Hf2TaW2N5 [P3m1, no. 156] by DFT-LDA → cell volume per atom 10.6 Å³/atom
Mg2Zn2SSe3 [P3m1, no. 156], -1% uniaxial deformation along [11-20] by SevenNet-0 (machine-learned potential) → cell volume per atom 24.3 Å³/atom
LaTaO4 [I41/a, no. 88], at a pressure of 1.5 GPa by r²SCAN → cell volume per atom 14.0 Å³/atom; vs experiment: LaTaO4 (Cmc21) at ambient pressure: volume 13.61 Å³/atom (diffraction)
Al4N2PAs [P-42m] by r²SCAN → cell volume per atom 15.2 Å³/atom
TiMoSi4 [C2/m, no. 12] by PET-OMAD-S (machine-learned potential) → cell volume per atom 13.5 Å³/atom
Bi2Pd [Fm-3m, no. 225] by revTPSS → cell volume per atom 25.6 Å³/atom; vs experiment: Bi2Pd (I4/mmm): volume 24.46 Å³/atom (diffraction)
LaFe2P2 [I4/mmm, no. 139], at a pressure of 6 GPa by GGA-PBEsol → cell volume per atom 14.6 Å³/atom
SnGeO2 [P21, no. 4] by rev-vdW-DF2 → cell volume per atom 16.4 Å³/atom